{"compound": "zinc-blende BP", "system": "(111) biaxial strain, ε = -1.5%", "method": "DFT (PBEsol)", "remark": "without LO-TO splitting", "highest Γ-point phonon frequency [cm⁻¹]": 838, "lab value": "unstrained BP (zinc blende, F-43m): highest zone-centre phonon = 794 cm⁻¹ (300 K, Raman scattering)"}
{"compound": "orthorhombic Ta2O5", "space_group": "Cmmm", "system": "+2.25% (001) biaxial strain, out-of-plane dimension fixed", "method": "revPBE", "remark": "without LO-TO splitting", "highest Γ-point phonon frequency [cm⁻¹]": 724}
{"compound": "monoclinic Fe3Pt2Pd3Ag4", "space_group": "P2/m", "method": "EAM (force field)", "remark": "not the ground state; without LO-TO splitting", "highest Γ-point phonon frequency [cm⁻¹]": 224}
{"compound": "hexagonal In", "space_group": "P63/mmc", "method": "DFT (PBEsol)", "remark": "without LO-TO splitting", "highest Γ-point phonon frequency [cm⁻¹]": 113}
{"compound": "tetragonal LaCa", "space_group": "P4/mmm", "method": "DFT (PBEsol)", "remark": "without LO-TO splitting", "highest Γ-point phonon frequency [cm⁻¹]": 152}
{"compound": "trigonal CdZn5S5Se", "space_group": "P3m1", "method": "PET-OMat-S (machine-learned potential)", "remark": "without LO-TO splitting", "highest Γ-point phonon frequency [cm⁻¹]": 329}
{"compound": "InSe", "system": "2D slab", "method": "PET-OMat-S (machine-learned potential)", "remark": "without LO-TO splitting", "highest Γ-point phonon frequency [cm⁻¹]": 214}
{"compound": "orthorhombic VZr2CN2", "space_group": "Immm", "method": "PET-OMat-S (machine-learned potential)", "remark": "without LO-TO splitting", "highest Γ-point phonon frequency [cm⁻¹]": 662}
{"compound": "trigonal Cd6S2Se3Te", "space_group": "P3m1", "method": "PET-MAD-S 1.6 (machine-learned potential)", "remark": "without LO-TO splitting", "highest Γ-point phonon frequency [cm⁻¹]": 283}
{"compound": "cubic Sr2PbZrO6", "space_group": "Fm-3m", "system": "under 2.5 GPa pressure", "method": "DFT (PBEsol)", "remark": "without LO-TO splitting", "highest Γ-point phonon frequency [cm⁻¹]": 819}
{"compound": "CdI2-type MgI2", "system": "(0001) biaxial strain, ε = +2.4%", "method": "PBE+D3(BJ)", "remark": "without LO-TO splitting", "highest Γ-point phonon frequency [cm⁻¹]": 251}
{"compound": "Heusler Rh2CuSn", "space_group": "Fm-3m", "system": "(001) biaxial strain, ε = +3.6%", "method": "DFT (PBE)", "remark": "without LO-TO splitting", "highest Γ-point phonon frequency [cm⁻¹]": 188}
{"compound": "orthorhombic PdNiGe2", "space_group": "Pmn21", "method": "PET-OMat-S (machine-learned potential)", "remark": "without LO-TO splitting", "highest Γ-point phonon frequency [cm⁻¹]": 254}
{"compound": "SnSiO4", "space_group": "Cmmm", "system": "+1.6% biaxial strain in the (001) plane", "method": "DFT (PBEsol)", "remark": "without LO-TO splitting", "highest Γ-point phonon frequency [cm⁻¹]": 796}
{"compound": "CuAu-type PtNi", "system": "under 8 GPa pressure", "method": "MEAM (force field)", "remark": "without LO-TO splitting", "highest Γ-point phonon frequency [cm⁻¹]": 261}
{"compound": "LaSc", "space_group": "P4/mmm", "system": "+2% biaxial strain in the (001) plane", "method": "r2SCAN meta-GGA", "remark": "doubtful: it relaxed to a cell whose proportions differ from the given one's by over 8%; without LO-TO splitting", "highest Γ-point phonon frequency [cm⁻¹]": 164}
{"compound": "rock-salt NbC", "space_group": "Fm-3m", "system": "+2.25% biaxial strain in the (001) plane, other dimensions held", "method": "DFT (PBE)", "remark": "without LO-TO splitting", "highest Γ-point phonon frequency [cm⁻¹]": 520, "lab value": "unstrained NbC (Fm-3m): zone-centre TO phonon = 17 THz (zone-centre optical mode, TO and LO not distinguished)"}
{"compound": "hexagonal SnMoS4", "space_group": "P-6m2", "system": "(0001) biaxial strain, ε = +1%", "method": "DFT-LDA", "remark": "without LO-TO splitting", "highest Γ-point phonon frequency [cm⁻¹]": 425}
{"compound": "cubic RuSi2", "space_group": "Fm-3m", "method": "DFT (PBEsol)", "remark": "without LO-TO splitting", "highest Γ-point phonon frequency [cm⁻¹]": 265}
{"compound": "Al2NP", "space_group": "P-4m2", "system": "+0.8% biaxial strain in the (110) plane", "method": "PET-OMAD-S (machine-learned potential)", "remark": "without LO-TO splitting", "highest Γ-point phonon frequency [cm⁻¹]": 530}
{"compound": "WSSe", "system": "sheet, +1% biaxial strain in its plane", "method": "Stillinger-Weber (force field)", "remark": "without LO-TO splitting", "highest Γ-point phonon frequency [cm⁻¹]": 483}
{"compound": "hcp Co", "space_group": "P63/mmc", "method": "DFT (PBE)", "remark": "without LO-TO splitting", "highest Γ-point phonon frequency [cm⁻¹]": 233}
{"compound": "rhombohedral In4Al3P3As4", "space_group": "R3m", "method": "PET-OMat-S (machine-learned potential)", "remark": "without LO-TO splitting", "highest Γ-point phonon frequency [cm⁻¹]": 433}
{"compound": "moissanite-6H (SiC)", "system": "initial space group P63mc, form 2", "method": "DFT (PBEsol)", "remark": "without LO-TO splitting", "highest Γ-point phonon frequency [cm⁻¹]": 931, "lab value": "SiC (3C (zinc blende), F-43m): highest zone-centre phonon = 797.5 cm⁻¹ (292 K, FTIR reflectance)"}